Experimentally, InS (Pnnm) has a volume of 23.29 Å³/atom (diffraction). When InS [R3m, rhombohedral] is calculated with r2SCAN, the V/N is 24.8 Å³ per atom. We ran r2SCAN on the Pt<sub>2</sub>LaCa<sub>7</sub>(110) surface [C2/m, monoclinic] and found that its work function Φ is 2.65 eV. When the Ac<sub>3</sub>NaGeTe<sub>3</sub>(210) surface [Pm-3m, cubic] is calculated with r2SCAN+rVV10, the specific surface energy is 0.75 J m-2. When SnZnHgTe<sub>4</sub> [I-4, tetragonal] is calculated with r2SCAN+rVV10, the ΔE<sub>f</sub> is -0.27 eV per atom. We ran r2SCAN on CaLaO<sub>4</sub>F [Cm, monoclinic] and found that its modulus of rigidity is 37 GPa and its Young's modulus E is 95 GPa. We ran r2SCAN on Sr2TiWO6 [Fm-3m] and found that its energy width ΔE of the transparent range above the lowest plasmon resonance is 1.07 eV, its width of the photon-energy range with indefinite permittivity is 0.00 eV, its C* value in CIELAB colour space is 80, its L* is 55, its redness (a*) is 56 and its CIELAB b* is 58. We ran Boltzmann equation in r2SCAN on Cs2SnGe [I-4c2] (temperature: 300) and found that its orientationally averaged κ<sub>lat</sub> at 300 K from r2SCAN is 0.19 W/mK, its lowest directional κ<sub>L</sub> at 300 K (r2SCAN, phonon BTE) is 0.17 W/mK, its lattice thermal conductivity anisotropy ratio κ<sub>max</sub>/κ<sub>min</sub> at 300 K (BTE, r2SCAN) is 1.22, its average phonon linewidth-to-frequency ratio at 300 K from the Boltzmann transport equation with r2SCAN is 6.90 % and its wave-like tunneling fraction of the lattice thermal conductivity at 300 K from the Boltzmann transport equation with r2SCAN is 57.00 %. We ran HSE06 on Pd<sub>4</sub>NiO<sub>5</sub> [P4<sub>2</sub>/m, tetragonal] (temperature: 300) (remark: without scattering by spins, k-mesh untested) and found that its lattice contribution to the thermal conductivity at 300 K, maximum over all directions (Boltzmann transport, HSE06) is 61.58 W/mK, its mean lattice contribution to the thermal conductivity at 300 K with all elements monoisotopic (Boltzmann equation, HSE06) is 62.53 W/mK, its κ<sub>L</sub> along a at 300 K (HSE06, BTE) is 55.11 W/mK, its HSE06 phonon thermal conductivity in the b direction at 300 K from Boltzmann transport theory is 55.11 W/mK and its phonon thermal conductivity along c at 300 K from Boltzmann transport calculations with the HSE06 hybrid functional is 61.58 W/mK. We ran r2SCAN+rVV10 on ReTa<sub>5</sub>Cs<sub>6</sub>OCl<sub>4</sub>F<sub>30</sub> [P1, triclinic] and found that its theoretical density is 4.82 g/cm3, its decomposition energy (negative if stable) is 35 meV per atom and its crystal binding energy relative to isolated atoms is 5.13 eV per atom. We ran r2SCAN+rVV10 on Bi13As2 [P-3m1] and found that its total magnetic moment per atom is 0.00 μB/atom. We ran r2SCAN+U on TaNiSr<sub>2</sub>O<sub>6</sub> [I4/m, tetragonal] and found that its ΔE<sub>f</sub> is -2.79 eV per atom. When the (20-1) surface of Al3SiP2ON7 [Pm] is calculated with r2SCAN (remark: may be polar), the specific surface energy is 2.20 J m-2. We ran r2SCAN+U on Cu<sub>2</sub>AsO<sub>4</sub> [Pnma, orthorhombic] (remark: the magnetic order is undecided) and found that its total magnetic moment per atom is 0.00 μB/atom. We ran HSE06 on Ag2MgGeTe4 [R-3m] and found that its calculated band gap E<sub>g</sub> is 0.00 eV. When K4Dy3BiSe8 [R-3m] is calculated with r2SCAN with the gap of HSE06, with independent particles, the k (film, λ = 193 nm) is 1.38 and the index of refraction of the film at 193 nm is 2.18. We ran r2SCAN with the gap of HSE06, with independent particles on Ba<sub>4</sub>NaGe<sub>2</sub>ON<sub>5</sub> [P-1, triclinic] and found that its k (film, λ = 193 nm) is 1.09 and its index of refraction of the film at 193 nm is 2.18. When Ag3IO6 [C2/m] is calculated with r2SCAN, the V/N is 14.2 Å³ per atom. When K2ZnGeS4 [I-42m] is calculated with HSE06, the ΔE<sub>f</sub> is -0.98 eV per atom. When the Al<sub>7</sub>Hf<sub>3</sub>Si<sub>2</sub>(116) surface [I-4m2, tetragonal] is calculated with r2SCAN, the specific surface energy is 1.54 J m-2. We ran r2SCAN on the Mn<sub>2</sub>AgLaBa<sub>3</sub>O<sub>9</sub>(10-10) surface [P321, trigonal] and found that its specific surface energy is 0.93 J m-2. When NbTe<sub>3</sub>I [C2/c, monoclinic] is calculated with r2SCAN+rVV10, the ΔE<sub>f</sub> is -0.41 eV per atom. We ran r2SCANh on ZnTiMoO6 [P3] and found that its static ε<sub>r</sub> is 26.4. When B3 AlP is calculated with a fit to the RPA's screening (on r2SCAN's bands), the range-separation parameter μ is 1.21 Å⁻¹. When V4C3 [R-3m] is calculated with PBEsol, the ρ<sub>ph</sub>(300 K) along the most conductive axis is 24.29 μΩ cm, the ratio of the largest to the smallest principal resistivity is 2.10, the ρ<sub>ph</sub>(77 K) from Ziman's resistivity formula is 1.51 μΩ cm, the temperature coefficient of the phonon-limited resistivity at 300 K is 0.470 % per K, the Drude relaxation time at 300 K is 16.9 fs and the unscreened plasma energy ħω_p calculated with the PBEsol functional is 3.14 eV.